Within SCAN, ordered Hf0.25Zr0.25Ti0.5N (space group Pmmm) is found to have a density of electronic states g(E) within roughly 0.2 eV on either side of the Fermi level of 0.402 states/eV per atom.

Ba2ScNbO6 (space group P4/mmm) was studied in revTPSS, where its harmonic mean of the directional hole effective masses equals 1.580 m0.

rock-salt lanthanum arsenide (biaxially strained by -3.6% in the (001) plane) was studied in LDA, where its E_strain equals 51.94 meV/atom and its ⟨σ_∥⟩ (tension positive) equals -8.926 GPa.

Within r²SCAN, ordered PbTi0.5Hf0.5O3 (space group P4/mmm) (P = 4 GPa) is found to have a harmonic mean of the directional hole effective masses of 0.454 m0.

ReMoO6 (space group P42_12) was studied in r²SCAN, where its V/N equals 13 Å³ per atom.

ordered GeS0.25Se0.5Te0.25 (space group Pm) was studied in HSE06, where its calculated E_gap equals 1.2 eV.

Within GGA-PBE, CoFe2Ni (space group P4mm) is found to have a ρ of 8.397 g/cc, a mean NN distance of 2.463 Å, an a-axis lattice constant of 2.463 Å, a c of 7.475 Å and an average nearest-neighbor distance at the 12-coordinate Co site of 2.507 Å.

Within SevenNet-0+D3(BJ) (machine-learned potential), ordered Mg0.5Cd0.5SnO3 (space group R3) is found to have a V/N of 12 Å³ per atom.

Within GGA-PBE, AgSrAsS3 (space group Cc) is found to have an electron effective mass m* of 0.69 m0.

Within GGA-PBEsol, Pb2SSe (space group P3m1) is found to have a calculated lowest direct band-gap energy E_dir of 1.061 eV. When PbS0.5Se0.5 (alloy, Fm-3m) is measured, the band gap is 0.33 eV (300 K).

Within Stillinger-Weber (force field), CdZnS2 (space group P-4m2) (on the lattice of CdZnSe2) (remark: without LO-TO splitting) is found to have a maximum zone-center phonon frequency (no LO-TO splitting) of 396 cm-1.

Within PET-OMat-S (machine-learned potential), In2Si2O7 (space group Fd-3m) is found to have a V/N of 10 Å³ per atom. When In2Si2O7 (C2/m) is measured, the volume is 11.89 Å³/atom (300 K, diffraction).

CaZn2P2 (space group P-3m1) (biaxially strained by -1.5% in the (11-20) plane) was studied in GGA-PBEsol (remark: doubtful), where its ε_∞ (isotropic average) equals 11.47 and its mean long-wavelength refractive index equals 3.387.

Within HSE06, ordered Ba0.5Ca0.5ZrO3 (space group Amm2) is found to have a calculated E_gap of 5.0 eV.

AlB2N3 (space group Imm2) was studied in GGA-PBE, where its longest B bond length in the first coordination shell equals 1.643 Å.

Within rSCAN, a 2D sheet of Cd2SbI (remark: doubtful) is found to have an ionization potential of 4.3 eV.

Pb3GeSn2 (space group Imm2) (biaxially strained by +4.5% in the (010) plane) was studied in r²SCAN (remark: doubtful), where its E_strain equals 30.34 meV/atom.

TaNbO5 (space group Pm) (-2% strain applied along the [001] axis) was studied in LDA, where its V/N equals 13 Å³ per atom.

PtCo3Si4 (space group R3) was studied in PET-OMat-S (machine-learned potential), where its V/N equals 12 Å³ per atom.

SnAs2Te4 (space group I-4m2) (cell parameters taken from SnSb2Te4) was studied in r²SCAN, where its mean NN distance equals 2.965 Å and its average nearest-neighbor distance at the 6-coordinate As site equals 3.048 Å.

stishovite (silica) was studied in GW (G0W0@PBE), where its calculated lowest direct band-gap energy E_dir equals 7.865 eV. Experiment gives SiO2 (P42/mnm) an optical gap of 8.75 eV (single crystal, 290 K, optical absorption threshold).

AlSi2NbO8 (space group I-4m2) was studied in r²SCAN (remark: doubtful: it includes the strain energy of another functional's geometry), where its formation energy equals -2.9 eV per atom.

Within GGA-PBE, TaNbC2 (space group P-6m2) (-1.5% biaxial strain in the (0001) plane) is found to have a density of electronic states g(E) within roughly 0.2 eV on either side of the Fermi level of 0.825 states/eV per atom, an E_strain of 10.46 meV/atom and a ⟨σ_∥⟩ (tension positive) of -9.741 GPa.

8H-silicon carbide (biaxially strained by +1.6% in the (10-10) plane) was studied in GGA-PBEsol, where its c equals 20.46 Å, its ρ equals 3.139 g/cc, its mean NN distance equals 1.891 Å, its shortest C–neighbor distance in the first coordination shell equals 1.890 Å, its longest C bond length in the first coordination shell equals 1.919 Å and its strain component in the direction normal to (10-10) equals -0.537 %. Experimentally, unstrained SiC (4H, P63mc) has a density of 3.2 g/cm³. Experimentally, unstrained SiC (8H, P63mc) has a = 3.079, c = 20.147 Å.